Computed values

hybrid DFT (HSE06) gives a (001) slab of Ag8Zn2Ga (film thickness ~12 Å, plane indexed on the ordered lattice) a computed band gap of 0.0 eV.

MGGAC predicts that ordered Ba0.5Sr0.5TiSn2O6 in I4mm has a computed band gap of 1.4 eV.

HSE03+SOC predicts that the (11-20) surface plane of TiNbMo in P3m1 (8.9 Å thin film) has a computed band gap of 0.0 eV.

DFT (r2SCAN) gives the (010) surface plane of RuRh2Co2Al5 in Cm (4.1 Å thin film) a computed band gap of 0.0 eV.

DFT (r2SCAN) gives MgAg3Zn3 in P63/m a computed band gap of 0.0 eV.

hybrid DFT (HSE06) gives the (110) surface plane of LaCN2F in P21/m (9.4 Å thin film) a computed band gap of 4.3 eV.

hybrid DFT (HSE06) gives a (001) slab of ScZrBi (thickness: approx. 8 Å, indexing: ordered cell, substitution: Li for outermost Sc) a computed band gap of 0.0 eV.

HSE03 gives the (110) surface plane of Ni2Ge3O8 in C2/m (4.9 Å thin film) a computed band gap of 3.3 eV.

HSE12 predicts that the (010) surface of CaBiS2Br in C2/m (6.0 Å film) has a computed band gap of 2.7 eV.

hybrid DFT (HSE06) predicts that marcasite FeS2 in Pnnm has a computed band gap of 2.2 eV.

optB88-vdW gives a (0001) slab of Fe2Co3 (~8 Å slab cut parallel to {111} of the cubic parent structure, with Mn occupying the outermost Co sites) a computed band gap of 0.0 eV.

DFT (r2SCAN) gives the (100) surface plane of β′-TiCu4 (5.8 Å thin film) a computed band gap of 0.0 eV.

hybrid DFT (HSE06) predicts that LaY2Ni2Au2 in P-1 has a computed band gap of 0.0 eV.

Measurements on SnO2 (Pbcn) find a band gap of 3.74 eV (film, optical transmission). DFT-PBEsol predicts that alpha-PbO2-type SnO2 in Pbcn has a computed band gap of 1.2 eV.

hybrid DFT (HSE06) predicts that the (010) surface of HgSn3SbAs in P21/m (6.1 Å film) has a computed band gap of 0.0 eV.

r2SCAN+SOC predicts that Co3PtAl4 in Im-3m has a computed band gap of 0.0 eV.

hybrid DFT (HSE06) predicts that the (110) surface plane of PtPd5Ag4 in P4/mmm (7.9 Å thin film) has a computed band gap of 0.0 eV.

hybrid DFT (HSE06) gives a (0001) slab of Ag3Cu (thickness ~9 Å, Au replacing the outermost Ag atoms) a computed band gap of 0.0 eV.

HSE12s+SOC predicts that the (110) surface plane of Ca2LaY in P4mm (7.9 Å thin film) has a computed band gap of 0.0 eV.

DFT (r2SCAN) predicts that the (100) surface plane of BaTiNiAs2 in I-4m2 (10.0 Å thin film) has a computed band gap of 0.0 eV.

r2SCAN+SOC gives the (100) surface plane of In3B2PAs4 in Imm2 (3.8 Å thin film) a computed band gap of 0.4 eV.

DFT (LDA) gives the (010) surface plane of RuIrCo4 in Amm2 (5.2 Å thin film) a computed band gap of 0.0 eV.

N12 predicts that the (100) surface plane of SrAu2Al2 in P4/nmm (8.9 Å thin film) has a computed band gap of 0.0 eV.

HISS predicts that the (110) surface plane of V3W5 in P4/mmm (6.5 Å thin film) has a computed band gap of 0.0 eV.

LC-ωPBE+SOC predicts that In2Al3Ga3Te4S4 in Cm has a computed band gap of 4.4 eV.

hybrid DFT (HSE06) gives a (100) slab of TaNb2W2Mo (thickness: approx. 10 Å, indexing: ordered cell, substitution: Al for outermost Mo) a computed band gap of 0.0 eV.

hybrid DFT (HSE06) predicts that the (110) surface plane of elpasolite Rb2NaCrF6 (8.9 Å thin film) has a computed band gap of 5.0 eV.

GW (G0W0 from r2SCAN) predicts that Pb3STe2 in C2/m has a computed band gap of 0.9 eV.

HISS gives ordered MoSe1.5Te0.25S0.25 in P1 (remark: doubtful) a computed band gap of 0.3 eV.

HSEsol gives ordered Mg0.5Cd0.5O in Pmmn a computed band gap of 2.5 eV.

LAK gives a sheet of SbTeBr in P3m1 (1 layer) a computed band gap of 1.7 eV.

SOGGA predicts that the (110) surface plane of NbW2Mo in Fm-3m (4.5 Å thin film) has a computed band gap of 0.0 eV.